[HSE06 hybrid DFT] GeHfO3 (11-20) (space group R3m), film thickness 8.6 Å: calculated minimum direct band gap = 4.115 eV
[HSE12] CuPdBiSe3 (001) (space group P212121), film thickness 13.3 Å: calculated minimum direct band gap = 1.715 eV
[HSE06 hybrid DFT] LaTaN2O (010) (space group P21/m), film thickness 3.9 Å: calculated minimum direct band gap = 3.853 eV; vs experimental value: bulk LaTaN2O (alloy, Imma): band gap 2.0 eV (optical measurement)
[r2SCAN meta-GGA] SrAsH (110) (space group P21/m), film thickness 12.6 Å: calculated minimum direct band gap = 1.144 eV
[r2SCAN meta-GGA] CaPSe3 (space group P21/c): calculated minimum direct band gap = 2.519 eV
[HSE06 hybrid DFT] K2Li2HfSe4 (010) (space group C2/m), film thickness 6.0 Å: calculated minimum direct band gap = 1.455 eV
[r²SCAN+SOC] MgTiIrAl (space group F-43m): calculated minimum direct band gap = 1.402 eV
[r²SCAN+D3(BJ)] MgHg2Te3 (010) (space group Cc), film thickness 6.9 Å: calculated minimum direct band gap = 1.520 eV
[HSE06 hybrid DFT] SrZn2F6 (space group P-31m): calculated minimum direct band gap = 7.313 eV
[HSE12s] InAl2As3 (space group Cmc21): calculated minimum direct band gap = 2.081 eV
[DFT (PBEsol)] Cd2SnGeP4 (100) (space group I-4), film thickness 11.6 Å: calculated minimum direct band gap = 0.923 eV
[MS2] MgSnN2 (magnesium tin nitride) (space group Pna21), (100) surface, film thickness 14.8 Å: calculated minimum direct band gap = 0.485 eV; vs experimental value: bulk MgSnN2 (alloy, Fm-3m): band gap 2.3 eV
[MS-B86bl] Ga2Al3As3Sb2 (space group Imm2), (100) surface, 6.2 Å film (remark: doubtful: the gap is so narrow that the bands may be crossed or inverted): calculated minimum direct band gap = 0.504 eV
[HSE06 hybrid DFT] NaGaO2 (sodium gallate), thin (010)-oriented layer, about 7 Å thick, with potassium in place of the outermost sodium: calculated minimum direct band gap = 3.995 eV
[HSE06 hybrid DFT] KInTe2 (100) (space group I4/mcm), film thickness 8.6 Å: calculated minimum direct band gap = 2.406 eV
[r²SCAN+D3(BJ)] InGa3AlSb5 (space group Cm), (010) surface, 8.8 Å film: calculated minimum direct band gap = 0.925 eV
[r2SCAN meta-GGA] InI2 (indium diiodide), thin (001)-oriented layer, ≈11-Å-thick layer: calculated minimum direct band gap = 2.284 eV
[HSE03] Sc4STe5 (010) (space group C2/m), film thickness 7.8 Å: calculated minimum direct band gap = 0.663 eV
[HISS] 4H-AgI (space group P63mc), sheet, 4 layers: calculated minimum direct band gap = 3.136 eV; vs experimental value: bulk AgI (wurtzite, P63mc): band gap 2.8 eV (300 K)
[r²SCAN+D3(BJ)] BaZnO2 (barium zincate) (space group Pna21), (100) surface, film thickness 15.8 Å: calculated minimum direct band gap = 2.078 eV
[HSE06 hybrid DFT] SnPtSe4 (space group C2/m): calculated minimum direct band gap = 1.549 eV
[HSE06 hybrid DFT] Cs5HBr4 (space group I4/mmm), (001) surface, 17.6 Å film: calculated minimum direct band gap = 3.918 eV
[HSE06 hybrid DFT] Rb2Cd2OSe2 (space group C2/m): calculated minimum direct band gap = 2.346 eV
[HSE06 hybrid DFT] BaAs3 (010) (space group P21/c), film thickness 7.8 Å (remark: doubtful: the gap is so narrow that the bands may be crossed or inverted): calculated minimum direct band gap = 0.182 eV
[DFT-LDA] Ge3Si (010) (space group Pmm2), hydrogen-terminated film, 6.5 Å thick: calculated minimum direct band gap = 0.998 eV
[SCAN+rVV10] LaAuO (11-20) (space group R-3m), film thickness 10.1 Å: calculated minimum direct band gap = 1.409 eV
[HSE06 hybrid DFT] CdZnSSe (100) (space group Pmn21), film thickness 6.1 Å: calculated minimum direct band gap = 3.027 eV; vs experimental value: Cd0.5Zn0.5S0.5Se0.5 (wurtzite, P63mc): band gap 2.45 eV (film, 300 K, optical transmission)
[HSE03] Ga3Al2As5 (100) (space group I-4m2), film thickness 4.0 Å: calculated minimum direct band gap = 2.331 eV; vs experimental value: Al0.40Ga0.60As (alloy, F-43m): band gap 1.92 eV (film, 296 K, band-edge photoluminescence peak energy, composition by AES)
[HSE06 hybrid DFT] YS2 (space group P21/c), (001) surface, 15.4 Å film: calculated minimum direct band gap = 2.099 eV
[HSEsol] Cd2SeTe (110) (space group I-42d), film thickness 4.4 Å: calculated minimum direct band gap = 2.703 eV
[r2SCAN meta-GGA] Cd2OS (110) (space group I-42d), film thickness 5.8 Å: calculated minimum direct band gap = 1.581 eV
[HSE06 hybrid DFT] In2Al2AsSb3 (010) (space group P1), film thickness 11.0 Å: calculated minimum direct band gap = 1.425 eV